- Cd2AlIn3O8 [R-3m]: DFT (PBE) cell volume per atom 14 Å3/atom
- olivine Mg₂SiO₄, at 4.5 GPa: PET-OMat-S (machine-learned potential) cell volume per atom 10 Å3/atom; vs experimental value: Mg2SiO4 (Pnma) at ambient pressure: volume 10.37 Å³/atom (diffraction)